First-principles data

r2SCAN gives Ag2SnGeBr6 (space group R3) (remark: without LO-TO splitting) a maximum zone-center phonon frequency (no LO-TO splitting) of 205 cm-1.
GW (G0W0@HSE06) predicts that Cu2CdSiSeTe3 (space group Cm) (uniaxially strained by -1% along [100]) has a calculated direct gap E_g,dir of 1.265 eV.
PBEsol+D3 gives AgHg2GaTe4 (space group I-42m) a formation enthalpy of -0.16 eV/atom.
PBEsol predicts that CuAuZnGeTe4 (space group I-4) has a DOS near E_F (about ±0.2 eV) of 0.122 states/eV per atom.
OFR2 gives MoAu3Zn2 (space group P4/mmm) a DOS near E_F (about ±0.2 eV) of 0.429 states/eV per atom.
PBEsol predicts that HfTiMoZn (space group P4mm) has an elastic-constant Debye temperature T_D of 286.1 K.
r2SCAN predicts that In2Ga2N3As (space group Pmm2) (+1.2% biaxial strain in the (010) plane) has a unit-cell edge length a of 3.521 Å, a unit cell dimension b of 3.578 Å, a unit cell dimension c of 10.24 Å, a crystal density of 6.257 g cm⁻³, an average nearest-neighbor distance of 2.112 Å and a shortest N nearest-neighbour distance of 2.024 Å.
SOGGA11 gives Tl3TaS4 (space group I-43m) an atomic volume of 41.3 Å³ per atom. Experimentally, it has a volume of 28.20 Å³/atom (diffraction).
r2SCAN gives In5N2P2As (space group R3m) a calculated band gap of 0.00 eV.
r2SCAN gives HfCoNiSi3 (space group R3m) (+0.5% equibiaxial strain in (0001)) a DOS near E_F (about ±0.2 eV) of 0.318 states/eV per atom, an energy relative to the unstrained structure of 0.626 meV per atom and an average in-plane stress (tensile positive) of 1.394 GPa.
PBEsol predicts that TaTi3Ge2 (space group I4mm) has a K_0 of 157 GPa.
AM05 predicts that AuAlS2 (space group I4/mcm) (remark: without LO-TO splitting) has a maximum zone-center phonon frequency (no LO-TO splitting) of 495 cm-1.
HSE06+D3(BJ) predicts that CoAsO4 (space group C2/m) (external pressure of 4 GPa) has a calculated band gap of 4.27 eV.
r2SCAN+SOC predicts that Cd2SnSiP4 (space group I-4) (remark: doubtful: it includes the strain energy of another functional's geometry) has a formation enthalpy of -0.23 eV/atom.
HSE06 predicts that Cd3HgSTe3 (space group Pm) (at 3 GPa) (remark: without LO-TO splitting) has a maximum zone-center phonon frequency (no LO-TO splitting) of 268 cm-1.
optB88-vdW predicts that TiCo4Al3 (space group I4/mmm) (remark: doubtful: it includes the strain energy of another functional's geometry) has a formation enthalpy of -0.63 eV/atom.